DFT results

[HSE06+D3(BJ)] Sr2AgAuBi2(11-20) surface (P-6m2, no. 187), 4.9 Å thin film: EA = 3.02 eV
[DFT (PBE)] ordered Ga0.8Al0.2P0.4As0.6(100) surface (I-4m2, no. 119), 5.9 Å thin film: ionisation energy = 5.16 eV
[DFT (PBE)] ordered In0.5Sc0.25Al0.25N (Cm, no. 8): shortest interatomic distance d_min = 1.924 Å
[DFT (PBEsol)] BN, (110) film, about 9 Å thick, with In for the outermost B: work function φ = 4.17 eV
[PBE+D3] hexagonal GeO2(0001) surface, 5.7 Å thin film (remark: doubtful: it includes the strain energy of another functional's geometry): γ_surf = 1.77 J/m2
[DFT-LDA] Ag, (0001) slab, around 7 angstroms thick, outermost silver swapped out for gold: near-Fermi-level density of states (DOS, window half-width ≈ 0.2 eV) = 0.301 states/eV per atom
[DFT (PBEsol)] Ca2In2O5 (Ima2, no. 46), Hg replacing In (4-fold site), 1 out of 8 (remark: doubtful: the moment doesn't fit the electron count, so bands are partly filled on this k-mesh): net spin magnetization integrated over the cell = 0.555 Bohr magnetons, largest on-site spin moment = 0.062 Bohr magnetons
[HSE06@PBE] alpha-CdP2, Sb replacing P (site 2 of 2), 1 out of 16: theoretical maximum bandgap in the neighbourhood of the Fermi energy = 2.002 eV, theoretical electronic gap between occupied and empty levels = 2.002 eV; vs experiment: undoped CdP2 (P43212): band gap 2.02 eV (single crystal, 293 K)
[DFT (PBEsol)] ThCu2 (P6/mmm, no. 191), Co replacing Cu, 4.17% Co-doped: near-Fermi-level density of states (DOS, window half-width ≈ 0.4 eV) = 0.724 states/eV per atom
[r2SCAN meta-GGA] TiGeSi (Fdd2): near-Fermi-level density of states (DOS, window half-width ≈ 0.2 eV) = 0.344 states/eV per atom
[DFT (PBE)] cuprite-type Ag2O, neutral Ag vacancy, 24-atom cell, Ag-rich growth conditions (remark: doubtful: it includes the strain energy of another functional's geometry): defect formation enthalpy ΔHf = 0.08 eV
[DFT (PBE)] GeSi5C6 (P3m1, no. 156), neutral C-on-Ge antisite, 48-atom supercell: mean radial displacement of the defect's first coordination shell (positive outward) = -0.266 Å, maximum host-atom displacement = 0.287 Å
[DFT (PBEsol)] L10 PdPt (remark: doubtful): near-Fermi-level density of states (DOS, window half-width ≈ 0.4 eV) = 1.524 states/eV per atom
[HSE06 hybrid DFT] CsNiCl3 (P63/mmc), Cu substituting for Ni, 25% Cu (remark: doubtful): theoretical maximum bandgap in the neighbourhood of the Fermi energy = 2.619 eV; vs experiment: undoped CsNiCl3 (P63/mmc): optical gap 3.51 eV (powder, diffuse reflectance)
[DFT (PBE)] GaAl2(100) surface (C2/m, no. 12), 21.0 Å thin film (remark: doubtful: it includes the strain energy of another functional's geometry): γ_surf = 0.57 J/m2
[DFT (PBEsol)] zinc-blende GaP (F-43m): V/N = 20.6 Å3/atom; vs experiment: volume 20.24 Å³/atom (diffraction)
[DFT (PBEsol)] rock salt YN(110) surface (Fm-3m, no. 225), 10.4 Å thin film (remark: doubtful: it includes the strain energy of another functional's geometry): γ_surf = 2.26 J/m2
[DFT (PBEsol)] MgS(10-10) surface (P6_3mc, no. 186), 10.5 Å thin film: EA = 4.06 eV
[DFT (PBE)] ordered Hf0.5Zr0.5N(110) surface (P4/mmm, no. 123), 4.6 Å thin film: mean nearest-neighbor separation = 2.217 Å, slab thickness d between the centres of the outermost atoms = 2.380 Å, shortest interatomic distance d_min = 2.176 Å
[DFT (PBE)] ordered In0.5Ga0.5BSb2 (Cm, no. 8): B–neighbour distance averaged over the 4 closest atoms = 2.388 Å
[PBE+D3(BJ)] K4Sb3 (Cmcm, no. 63): near-Fermi-level density of states (DOS, window half-width ≈ 0.4 eV) = 0.339 states/eV per atom
[DFT (PBEsol)] rhombohedral BiAlO3(11-20) surface (R3c, no. 161), 5.4 Å thin film (remark: doubtful: it includes the strain energy of another functional's geometry): γ_surf = 1.00 J/m2
[DFT (PBEsol)] Na2Zn3Te4 (P-43m, no. 215): bulk elastic modulus = 33 GPa
[DFT (PBE)] ordered LiMg0.5Cd0.5(110) surface (Fm-3m, no. 225), 9.5 Å thin film: work function φ = 3.49 eV
[DFT (PBE)] As4P (Cm): near-Fermi-level density of states (DOS, window half-width ≈ 0.4 eV) = 0.129 states/eV per atom
[DFT (PBE)] ordered Sc0.6In0.2Ga0.2N (Cm, no. 8): density = 5.619 g cm⁻³, mean nearest-neighbor separation = 2.188 Å, cell parameter a = 10.07 Å, unit-cell parameter b = 4.539 Å, cell length c = 7.086 Å, conventional unit cell angle β = 134.7 deg
[PBE+D3(BJ)] ZnSnSb2(001) surface (P-4m2, no. 115), 14.1 Å thin film: work function φ = 4.36 eV
[PBEsol+D3(BJ)] ordered Cd0.5Hg0.5S0.5Te0.5(11-20) surface (P3m1, no. 156), 8.9 Å thin film (remark: doubtful: it includes the strain energy of another functional's geometry): γ_surf = 0.34 J/m2
[SevenNet-0+D3(BJ) (machine-learned potential)] HfGeZrTiO8 (I-4, no. 82): V/N = 10.6 Å3/atom
[DFT (PBE)] EuO (Fm-3m, no. 225): magnetization M = 3.48 μB/atom; vs experiment: saturation moment per atom 3.5 μB (cubic)
[DFT (PBEsol)] MgInAlO4 (R3m, no. 160): lowest optical-branch frequency at the BZ center (negative for an imaginary mode) = 117.5 1/cm, relative permittivity εr (electronic contribution, averaged over directions) = 3.642, directionally averaged long-wavelength refractive index = 1.908, optical birefringence (extraordinary minus ordinary) = -0.092
[PBE+D3(BJ)] ordered Cd0.6Hg0.2Zn0.2Te(010) surface (Cm, no. 8), 9.1 Å thin film: theoretical energy gap = 1.34 eV